compound, space group, theory, volume [Å³/atom], observed
Ba2Co2As2Cl, "I4/mmm, No. 139", r2SCAN+rVV10, 23, -
Na2SnGe2O7, "P-1, No. 2", r2SCAN, 13, -
Hf2ZrTi6, "P6/mmm, No. 191", r2SCAN, 19, -
Sr4MnO5, "P-1, No. 2", r2SCAN+U, 17, -
NdIrSi, "P2_13, No. 198", PBE, 21, -
ordered NiGa0.75Al0.25, "R3, No. 146", PBE, 13, -
orthorhombic YMnO3, Pnma, PBE+U, 12, "YMnO3 (P63cm): volume = 12.37 Å³/atom (180 K, diffraction)"
GdO(OH), "P2_12_12_1, No. 19", r2SCAN, 11, -